Computed values

Crystal; Symmetry; System; measured; Theory; Remark; Result
NaZn2; Fd-3m; at p = 2.5 GPa; -; DFT-PBE; doubtful; density of states within about 0.2 eV of the Fermi level 0.304 states/eV per atom
Si4C; Cm; +1% (0001) biaxial strain, out-of-plane dimension fixed; -; DFT-PBEsol; -; "density of states within about 0.2 eV of the Fermi level 0.131 states/eV per atom; energy relative to the unstrained cell 1.998 meV/atom; mean in-plane stress, positive in tension 2.162 GPa"
AgGaOS; Pmm2; -; -; DFT-PBE; -; density of states within about 0.2 eV of the Fermi level 0.110 states/eV per atom
FeCo2NiB4; Pm; +2% uniaxial strain along [010], other dimensions held; -; DFT-PBE; doubtful; density of states within about 0.2 eV of the Fermi level 0.206 states/eV per atom
Mg2TlGa; F-43m; -; -; PBEsol+D3; -; density of states within about 0.2 eV of the Fermi level 0.391 states/eV per atom
PtTl4; Im-3m; at 4 GPa; -; DFT (LDA); -; density of states within about 0.2 eV of the Fermi level 0.499 states/eV per atom
AuGaAl; F-43m; (001) plane strained biaxially by +1.5%; -; DFT-PBEsol; -; "density of states within about 0.2 eV of the Fermi level 0.295 states/eV per atom; mean Fermi velocity 11.13 10⁵ m/s; energy relative to the unstrained cell 2.271 meV/atom; mean in-plane stress, positive in tension 1.394 GPa"
RuBC; P-6m2; -; -; DFT-PBE; -; "density of states within about 0.2 eV of the Fermi level 0.731 states/eV per atom; mean Fermi velocity 3.896 10⁵ m/s; spin polarisation near the Fermi level -6.36 %; largest spin moment on one atom 0.847 μB"
Co4N; Pm-3m; +2.4% uniaxial strain along [111], other dimensions held; Co4N (Pm-3m): ordered moment 1.48 μB (film, for Co, 300 K, XMCD); DFT-PBEsol; -; "density of states within about 0.2 eV of the Fermi level 1.361 states/eV per atom; spin polarisation near the Fermi level -79.75 %; largest spin moment on one atom 1.912 μB; uniaxial stress, positive in tension 8.170 GPa"
ZrWTe8; P422; (110) plane strained biaxially by -2%; -; DFT-PBEsol; -; "density of states within about 0.2 eV of the Fermi level 0.284 states/eV per atom; energy relative to the unstrained cell 6.646 meV/atom; mean in-plane stress, positive in tension -1.842 GPa"
TaMoCo2; Cmmm; -; -; DFT-PBEsol; doubtful: the k-mesh, or the interpolation on it, may be too coarse; "density of states within about 0.2 eV of the Fermi level 0.934 states/eV per atom; mean Fermi velocity 3.947 10⁵ m/s"
VPtSi; F-43m; -; -; DFT-r2SCAN; -; "density of states within about 0.2 eV of the Fermi level 0.648 states/eV per atom; mean Fermi velocity 1.897 10⁵ m/s; spin polarisation near the Fermi level 100 %; largest spin moment on one atom 1.128 μB"
body-centered cubic Ti; -; -; -; DFT-PBE; -; "density of states within about 0.2 eV of the Fermi level 2.315 states/eV per atom; mean Fermi velocity 2.936 10⁵ m/s; energy relative to the hcp structure 111.4 meV/atom"
ordered In0.5GaAl0.5Se3; R3; +2.4% (0001) biaxial strain, out-of-plane dimension fixed; -; DFT-PBEsol; doubtful; density of states within about 0.2 eV of the Fermi level 0.019 states/eV per atom
PbSrCuO3; Imm2; -; -; PBE+rVV10L; -; density of states within about 0.2 eV of the Fermi level 0.123 states/eV per atom
SnAs2Se4; I-4m2; -; -; DFT-r2SCAN; -; density of states within about 0.2 eV of the Fermi level 0.246 states/eV per atom